DFT results

GeSiSn (space group Imm2, #44) by PBEsol -> mean atomic volume 25.3 Å^3/atom
ordered Hf0.5Zr0.5Se2, 2D sheet, uniaxially strained in-plane by +1.2%, normal to a shortest lattice vector by HSEsol -> ionization potential (IP) 6.05 eV
ordered Hf0.5Zr0.5N (space group Pmmn, #59), -1% biaxial strain parallel to (001) by SCAN -> density of electronic states g(E) within roughly 0.2 eV on either side of the Fermi level 0.242 states/eV per atom
MoS4Sn (space group P-6m2, #187), -0.75% biaxial strain parallel to (0001) by PET-MAD-S 1.6+D3(BJ) (machine-learned potential) -> lowest Γ-point phonon frequency excluding acoustic modes (imaginary reported as negative) 38.32 cm⁻¹
MnCoPd3Ni3 (space group P4mm), -2% uniaxial strain along [001] by PBE -> lattice parameter along the a axis 3.785 angstrom, length of lattice vector c 7.235 angstrom, mass density 9.758 g cm⁻³, ⟨dNN⟩ 2.561 angstrom, shortest bond length from Ni to its first coordination sphere 2.515 angstrom, longest Ni–neighbour distance in the first coordination sphere 2.677 angstrom
ZnS (space group P3m1) by PBEsol -> lattice parameter along the a axis 3.787 angstrom, length of lattice vector c 30.95 angstrom, mass density 4.209 g cm⁻³, ⟨dNN⟩ 2.319 angstrom, shortest bond length from Zn to its first coordination sphere 2.318 angstrom, longest Zn–neighbour distance in the first coordination sphere 2.324 angstrom; vs lab value: ZnS (wurtzite, P63mc): density = 4 g/cm³ (293 to 298 K)
FeNbSe4, 2D sheet by r2SCAN -> density of electronic states g(E) within roughly 0.2 eV on either side of the Fermi level 0.214 states/eV per atom
Cl2N2NbSc (space group P-6m2, #187) by MACE-MPA-0 (machine-learned potential) -> elastic stiffness c44 3.91 GPa
Fe3GeIr6Si2 (space group P-3m1, #164), cell parameters taken from Fe3Co6GeSi2 by AM05 -> density of electronic states g(E) within roughly 0.4 eV on either side of the Fermi level 0.932 states/eV per atom, electron spin polarization in an energy window around EF -38.82 %, highest spin magnetic moment among all atomic sites 2.325 Bohr magnetons
high tridymite (O2Si), +1.5% [0001]/[1-100] shear strain by PBE -> strain energy per atom 0.538 meV/atom, shear stress 0.680 GPa
Nb3STe7W (space group Pm, #6) by r2SCAN+rVV10 -> density of electronic states g(E) within roughly 0.4 eV on either side of the Fermi level 0.531 states/eV per atom
BaEuO6Zr2 (space group P4/mmm, #123) by PBE+U -> enthalpy of formation -3.69 eV per atom
Ca2CoFeO5 (space group Cc, #9) by PBE+U -> lattice parameter along the a axis 15.95 angstrom, b 5.614 angstrom, length of lattice vector c 5.366 angstrom, conventional unit cell angle β 109.6 deg
Te8TiW (space group P422, #89), +1.2% biaxial strain parallel to (001) by r2SCAN -> calculated energy band gap 0.00 eV
ordered InP0.5Sb0.5 (space group R3m, #160), +2.4% [1-100] uniaxial strain by SevenNet-l3i5 (machine-learned potential) -> mean atomic volume 31.9 Å^3/atom
LiHNb2O6 (space group R3) by PBE (remark: doubtful) -> me* 1.78 m_0
BN (space group P-6m2, #187) by rVV10 -> elastic stiffness c33 36.76 GPa, elastic stiffness c44 5.00 GPa, VRH Poisson's ratio 0.222; vs lab value: BN (cubic, F-43m): Poisson's ratio = 0.15
CaCd2O4Zn (space group Cm, #8) by HSE06@PBE -> calculated energy band gap 2.03 eV
Fe2ZrSi2 (space group I4/mmm), -1.2% biaxial strain in the (001) plane by PBEsol -> density of electronic states g(E) within roughly 0.2 eV on either side of the Fermi level 0.911 states/eV per atom, strain energy per atom 3.789 meV/atom, average in-plane stress (tensile positive) -3.265 GPa
Bi2ScAlO6 (space group P4/mmm) by HSE06 -> calculated minimum direct band gap 2.185 eV
Cl2CoH4O2 (space group Immm, #71) by PBE+U -> net spin moment 0.33 Bohr magnetons per atom; vs lab value: Cl2CoH4O2 (C2/m): saturation moment per atom = 0.3333 μB (in a saturating field, 4 K, magnetization)
As4BIn5PSb (space group Pm, #6) by LDA (remark: doubtful: it includes the strain energy of another functional's geometry) -> enthalpy of formation 0.05 eV per atom
O8Si3Zr (space group P3, #143), uniaxial strain ∥ [0001]: +1.6%, transverse dimensions constant by r2SCAN -> strain energy per atom 2.104 meV/atom, stress along the uniaxial loading direction (positive for tension) 2.643 GPa
O3PbTi (space group Amm2, #38) by MACE-MPA-0 (machine-learned potential) -> mean atomic volume 13.1 Å^3/atom; vs lab value: O3PbTi (P4mm): volume = 12.63 Å³/atom (diffraction)
LaLuIn2O6 (space group I-42m) by SevenNet-l3i5 (machine-learned potential) -> lowest Γ-point phonon frequency excluding acoustic modes (imaginary reported as negative) -246.3 cm⁻¹
BiOS2Sc (space group P4/nmm, #129) by MACE-MPA-0+D3(BJ) (machine-learned potential) -> lowest Γ-point phonon frequency excluding acoustic modes (imaginary reported as negative) 22.84 cm⁻¹
Cu2NiPt (space group Cm, #8) by r2SCAN (remark: doubtful) -> electron spin polarization in an energy window around EF -50.62 %
AsGaN2 (space group P3m1, #156) by LDA (remark: doubtful: it includes the strain energy of another functional's geometry) -> enthalpy of formation 0.15 eV per atom
ordered Mg0.5Zn0.5Se (space group P3m1, #156) by PBE -> lowest Γ-point phonon frequency excluding acoustic modes (imaginary reported as negative) 44.86 cm⁻¹
ZrW2 (space group Fd-3m), +0.75% biaxial strain in the (001) plane by EAM (force field) -> mean atomic volume 18.7 Å^3/atom; vs lab value: unstrained ZrW2 (Fd-3m): volume = 18.40 Å³/atom (diffraction)
Bi3SbTe6 (space group Pm, #6), -2.4% [100] uniaxial strain by rev-vdW-DF2 (remark: doubtful: the gap is so narrow that the bands may be inverted) -> directionally averaged hole effective mass (harmonic mean) 0.080 m_0
HfMoO5 (space group Pmn21), at 2 GPa by PBEsol (remark: doubtful) -> directionally averaged hole effective mass (harmonic mean) 3.511 m_0